| compound | symmetry | system | functional | remark | result | experimental value |
|---|---|---|---|---|---|---|
| barium calcium tungstate | I4/m, #87 | - | LDA | - | lowest ω_opt(Γ) (< 0 if imaginary) 47.97 cm-1; average high-frequency dielectric constant 4.625; zero-frequency electronic refractive index (directional average) 2.151; signed birefringence (n_ε − n_ω) 0.018 | - |
| orthorhombic strontium stannate | Pnma, #62 | - | PBE+D3 | - | hole eff. mass (directional harmonic avg.) 2.027 m₀ | - |
| Heusler Ni2MnGe | Fm-3m, #225 | pressure: 2.5 GPa | PBE | - | cell volume per atom 12 Å³ per atom | - |
| SiO2 | I4/mmm | -1% uniaxial strain along [100] | PBEsol | - | calculated electronic band gap 5.5 eV | unstrained SiO2 (quartz, P3121): band gap = 9.0 eV (approximate) |
| ZnCdSSe | Pmm2, #25 | pressure: 0.5 GPa | Stillinger-Weber (force field) | - | cell volume per atom 24 Å³ per atom | - |
| Co4GeSi3 | R3, #146 | pressure: 5 GPa | PBE | - | calculated electronic band gap 0.0 eV | - |
| Mn2PrGe2C | P4/mmm, #123 | - | MACE-MPA-0 (machine-learned potential) | - | E_f -0.4 eV per atom | - |
| cubic sodium niobate | - | - | HSE06@PBE | - | calculated minimum direct band gap 4.306 eV | NaNbO3 (Pbcm): smallest direct gap = 4.45 eV (295 K, spectroscopic ellipsometry) |
| Rb6ClBr5 | C2/m, #12 | -1% (100) biaxial strain | PBEsol | - | cell volume per atom 33 Å³ per atom | - |
| Ni6PtFe | Fm-3m, #225 | -1% (111) biaxial strain | PBE | - | lattice constant a 7.178 angstrom; mass per unit volume 10.84 g/cm³; mean nearest-neighbour distance 2.524 angstrom; shortest Pt–X distance (X in the first shell) 2.524 angstrom; first-shell Pt bond distance (max.) 2.552 angstrom; (111) out-of-plane strain 0.639 % | - |
| Ga3In9Se6TeS5 | P31m, #157 | -3% (0001) biaxial strain | PBE+D3(BJ) | - | hole eff. mass (directional harmonic avg.) 0.309 m₀; E(ε) − E(0) 14.72 meV/atom; direction-averaged in-plane stress σ_ip (positive for tension) -2.921 GPa | - |
| L10 PtFe | P4/mmm | - | WC | not the ground state | density of states N(E) averaged over approximately E_F ± 0.4 eV 0.997 states/eV per atom; maximum local spin moment 2.970 μB | ordered moment = 2.8 μB (for Fe, by neutron diffraction, on a bulk sample) |
| V3GeO8 | C2, #5 | - | PBE+U | - | lattice constant a 10.79 angstrom; lattice constant b 4.752 angstrom; lattice parameter c 4.838 angstrom; ∠(a, c) of the conventional cell 111.2 degrees | - |
| sudburyite (palladium antimonide) | P6_3/mmc, #194 | at the lattice parameters of TiSb | LDA | - | density of states N(E) averaged over approximately E_F ± 0.2 eV 0.457 states/eV per atom; mean Fermi velocity ⟨v_F⟩ 8.184 10⁵ m/s | - |
| Al2ZnNiBe2 | Pm, #6 | - | rSCAN | - | density of states N(E) averaged over approximately E_F ± 0.4 eV 0.306 states/eV per atom | - |
| AlFeBi2O6 | Pmm2, #25 | +1% (001) biaxial strain | LDA | not the ground state | total magnetic moment per atom 0.5 μB/atom | - |